With PBEsol, we obtain for hexagonal Nb2FeCo3 (space group P6_3/mmc) a formation enthalpy of -0.21 eV/atom.
Calculations on W2GeSi3 (space group Amm2) (+1.5% biaxial strain in the (100) plane) with PET-OMAD-S (machine-learned potential) yield an average volume per atom of 14.1 Å³ per atom.
With rev-vdW-DF2, we obtain for rhombohedral Hf2Si4C5 (space group R-3m) a density of states N(E) averaged over approximately EF ± 0.4 eV of 0.194 states/eV per atom.
Calculations on BaPbTi2O6 (space group Amm2) (at 3 GPa) with PBEsol yield an a-axis length of 7.826 Å, a b-axis length of 5.588 Å, a cell length c of 5.622 Å, a density of 7.243 g/cc, an average distance from each atom to its closest neighbor of 2.038 Å and a distance from lead to the closest atom in its first coordination shell of 2.493 Å.
Calculations on monoclinic Al3BiAs2O12 (space group C2) with PBEsol yield a theoretical E_gap of 1.81 eV.
Calculations on monoclinic InGaO3 (space group Cm) (ε_[010] = +2%, uniaxial) with PBEsol yield an average volume per atom of 12.1 Å³ per atom. As measured, unstrained InGaO3 (P63/mmc) has a volume of 11.42 Å³/atom (diffraction).
Calculations on orthorhombic Zr2WVO8 (space group Cmmm) ((001) biaxial strain, ε = -1%) with MACE-MPA-0 (machine-learned potential) yield an average volume per atom of 12.4 Å³ per atom.
Calculations on monoclinic TaVO5 (space group Pm) with PET-OMat-S (machine-learned potential) yield an average volume per atom of 13.0 Å³ per atom. Experimentally, TaVO5 (Pnma) has a volume of 16.19 Å³/atom (diffraction).
With SevenNet-0 (machine-learned potential), we obtain for tetragonal PbLa2Cu2O6 (space group I4/mmm) a shear modulus (VRH average) of 35.74 GPa, a Young's modulus (Voigt–Reuss–Hill average) of 98.11 GPa, an elastic stiffness constant C11 of 216.6 GPa, an elastic stiffness constant C12 of 87.37 GPa, an elastic stiffness constant C13 of 86.91 GPa and an elastic stiffness constant C33 of 199.6 GPa.
With SevenNet-l3i5 (machine-learned potential), we obtain for rhombohedral ordered Ge1.5Sn1.5N4 (space group R-3m) a lowest zone-center optical phonon frequency (negative if imaginary) of 60.81 cm⁻¹.
With PBEsol, we obtain for a 2D sheet of ordered Mg0.5Cd0.5Cl2 (uniaxially strained in-plane by -1%, normal to a shortest lattice vector) an a-axis length of 6.450 Å, a b-axis length of 7.381 Å, an average distance from each atom to its closest neighbor of 2.524 Å, a separation of the outermost nuclei along the surface normal of 2.856 Å, a distance from cadmium to the closest atom in its first coordination shell of 2.616 Å and a distance from cadmium to the furthest atom in its first coordination sphere of 2.629 Å.
With PBE, we obtain for trigonal ordered In0.5Sc0.5N (space group P3m1) ((0001) biaxial strain, ε = +2%) a conduction-band effective mass of 0.19 m0.
With SevenNet-l3i5 (machine-learned potential), we obtain for monoclinic ordered Ta0.4Nb0.6C (space group C2/m) an average volume per atom of 11.4 Å³ per atom.
With LDA, we obtain for trigonal Ta3Nb3CN2 (space group P3m1) ((0001) biaxial strain, ε = -2.25%) a density of states N(E) averaged over approximately EF ± 0.2 eV of 0.407 states/eV per atom.
Calculations on orthorhombic LaTiTaO6 (space group Pna2_1) with PBE (remark: doubtful) yield a conduction-band effective mass of 2.32 m0.
Calculations on cubic cobalt(II) aluminate (space group Fd-3m) (ε_[110] = -1.2%, uniaxial) with LDA yield an average volume per atom of 9.1 Å³ per atom.
With PET-OMat-S (machine-learned potential), we obtain for trigonal B3AlIn2N6 (space group P31m) an average volume per atom of 9.9 Å³ per atom.
Calculations on Ni5Pd3 (space group I4/mmm) (+1% biaxial strain in the (001) plane) with PBE yield an out-of-plane strain normal to (001) of -1.169 %.
Calculations on hexagonal columbium carbide (space group P6_3/mmc) with PET-OMAD-S (machine-learned potential) yield an average volume per atom of 10.9 Å³ per atom. Experimentally, NbC (Fm-3m) has a volume of 11.16 Å³/atom (diffraction).
Calculations on GaAlSb2 (space group Cm) (-0.8% uniaxial strain along [001]) with r2SCAN+rVV10 yield a theoretical E_gap of 0.62 eV.
With LDA, we obtain for Sn3SiC4 (space group P-43m) (+0.8% biaxial strain in the (001) plane) a static dielectric constant κ of 13.0.
Calculations on AuBiH4 (space group Cmmm) with PBE+D3(BJ) yield a density of states N(E) averaged over approximately EF ± 0.2 eV of 0.248 states/eV per atom.
With PET-OMat-S (machine-learned potential), we obtain for monoclinic Ni4SiHf3 (space group Pm) a bulk elastic modulus of 154 GPa.
With PBEsol, we obtain for Co3NiSi4 (space group R3) (+1.5% biaxial strain in the (0001) plane) a density of states N(E) averaged over approximately EF ± 0.2 eV of 0.404 states/eV per atom.